Simulation summary

Crystal	Symmetry	System	experiment	Functional	Remark	Result
wolframite-type NbScO4(110) slab	-	d_slab = 7.3 Å	bulk NbScO4 (monoclinic wolframite-type, P2/c): band gap = 4.8 eV (powder, UV-vis diffuse reflectance)	HSE06 hybrid DFT	-	calculated smallest direct gap 4.612 eV
Ti3Cu2Ga	P4/mmm	(101) surface, 10.8 Å film	-	HSE12s	doubtful: it includes the strain energy of another functional's geometry	surface energy 2.1 J/m2